Simulation summary

orthorhombic ordered GeS0.5Se0.5 (Pmm2) by PBEsol0 → calculated VBM–CBM gap 0.98 eV [experiment: GeS0.5Se0.5 (alloy, Pnma): band gap 1.38 eV (polarised absorption and photoreflectance)]
cubic Al2Mo (Fm-3m) by LDA → wavenumber of the lowest-lying optical phonon at the Brillouin zone centre (negative if imaginary) 257.9 cm^-1
NbP (Pnma) by PBEsol → mean atomic volume 15.8 Å³/atom
trigonal Cs4BiSbCl12 (P-3m1) by r2SCAN (remark: doubtful: it includes the strain energy of another functional's geometry) → ΔHf -1.61 eV/atom
Ga2S2Te (I41md) by PBE0@PBE → calculated minimum direct band gap 3.636 eV
half-Heusler TiPtGe (F-43m), +0.8% biaxial strain in the (001) plane by GLLB-SC → reciprocal of the direction-averaged inverse hole effective mass 0.616 mₑ
ordered MoSe0.5S1.5, nanosheet, -1.2% uniaxial strain along a shortest lattice vector by PBE (remark: doubtful) → electron affinity (EA) 3.90 eV
monoclinic GaVTe4 (P2/m) by r2SCAN+D3(BJ) → net magnetization 0.00 Bohr magnetons per atom
GeSc2Se2Te2, nanosheet, +0.5% biaxial strain in its plane by LDA → electronic DOS in a window of about ±0.2 eV centered on the Fermi energy 0.290 states/eV per atom
cubic ZrIr4Hg (F-43m), on the lattice of ZrIr4In by PBE → calculated VBM–CBM gap 0.00 eV
orthorhombic Mo4Hf4CN7 (Amm2), at 5 GPa by PBEsol → mean atomic volume 10.5 Å³/atom
trigonal PdPtSbPb (P3m1) by PET-OMAD-S (machine-learned potential) → ΔHf -0.34 eV/atom
Ga3AlN4 (P-43m), +2% biaxial strain in the (001) plane, other dimensions held by PBEsol → mean nearest-neighbor separation 1.940 Å, d_min(Ga–first shell) 1.973 Å, longest Ga–neighbour distance in the first coordination sphere 1.973 Å
AlB3N4 (Imm2) by r2SCAN → calculated VBM–CBM gap 2.99 eV
W3MoS8 (P-6m2) by LDA → calculated VBM–CBM gap 0.78 eV [experiment: Mo0.25W0.75S2 (alloy, P63/mmc): band gap 2.27 eV (1 layer, 300 K, scanning tunnelling spectroscopy)]
CaTaO3 (Pm-3m), +1.5% uniaxial strain along [110] by SevenNet-l3i5 (machine-learned potential) → strain energy per atom 0.717 meV per atom, longitudinal stress in uniaxial tension (+) or compression (−) 1.205 GPa
In4PNSb2 (Pmm2) by PET-OMat-S (machine-learned potential) → Debye temperature ΘD from the average sound velocity 206.0 K
monoclinic ordered ZnS0.6Se0.4 (Cm) by MACE-MPA-0 (machine-learned potential) → ΔHf -0.77 eV/atom
tetragonal Tl2CdSnTe4 (I-42m) by LDA → calculated minimum direct band gap 0.495 eV
tetragonal ordered Cd0.2Mg0.8O (I-4m2), -0.8% biaxial strain in the (001) plane by B3LYP → calculated minimum direct band gap 3.756 eV
YGa3O6 (R3) by r2SCAN+D3(BJ) → ΔHf -2.51 eV/atom
PtSSe, nanosheet by r2SCAN → mean in-plane stiffness (2D Young's modulus) 80.74 N/m
monoclinic Pb2Ge2Se3Te (Pm) by rev-vdW-DF2 → average distance from the Pb site to its first coordination shell 3.297 Å
BaCaTi2O6 (P4/mmm), +0.8% uniaxial strain along [110] by rigid-ion Morse (force field) → mean atomic volume 12.2 Å³/atom
stannite-type Cu2FeSnSe4, +1% biaxial strain in the (001) plane by PBEsol → lattice parameter along the a axis 5.721 Å, c-axis length 10.93 Å, mass density 5.734 g cm⁻³, mean nearest-neighbor separation 2.406 Å, d_min(Se–first shell) 2.364 Å, longest Se–neighbour distance in the first coordination sphere 2.648 Å [experiment: unstrained Cu2FeSnSe4 (tetragonal, I-42m): density 5.63 g/cm³ (X-ray density); unstrained Cu2FeSnSe4 (I-42m): a = 5.704, c = 11.261 Å (polycrystal, X-ray diffraction)]
Li4Na2HgPb (P4/mmm), -0.8% biaxial strain in the (001) plane by PBE+D3(BJ)+SOC → calculated VBM–CBM gap 0.00 eV
cubic Eu2PtAu (Fm-3m) by PBEsol → ⟨vF⟩ 2.227 10⁵ m/s, maximum local spin moment 6.513 μ_B
hexagonal MoReS4 (P-6m2) by revPBE → calculated VBM–CBM gap 0.00 eV
hexagonal NbWSe4 (P-6m2), -3.6% biaxial strain in the (0001) plane, other dimensions held by GFN1-xTB (tight binding) → wavenumber of the lowest-lying optical phonon at the Brillouin zone centre (negative if imaginary) 27.32 cm^-1
Fe2Co3Ni3 (P-4m2), +2.25% biaxial strain in the (001) plane by MEAM (force field) → mean atomic volume 11.5 Å³/atom
hexagonal NiAl (P-6m2) by PBE → basal-plane resistivity scaling figure of merit (ρ0λ) 14.22 10⁻¹⁶ Ω m², ρ0λ along c 6.524 10⁻¹⁶ Ω m²
trigonal ordered AlP0.5Sb0.5 (P3m1) by PBE → wavenumber of the lowest-lying optical phonon at the Brillouin zone centre (negative if imaginary) 68.99 cm^-1